Simulation summary

B31 nickel monosilicide was studied in HSE03, where its volume equals 11.8 Å³/atom. In experiments on NiSi (Pnma), the volume is 12.15 Å³/atom (diffraction). GaPt<sub>2</sub>SbZr<sub>2</sub> (I-42d) (uniaxial strain ε = +0.8% along [110]) was studied in PET-OMAD-S (machine-learned potential), where its volume equals 20.4 Å³/atom. ordered LiMgSb<sub>0.5</sub>P<sub>0.5</sub> (P4mm) was studied in PBEsol+D3, where its volume equals 20.6 Å³/atom. Within OFR2, Sc3Al (I4/mmm) is found to have a volume of 21.4 Å³/atom.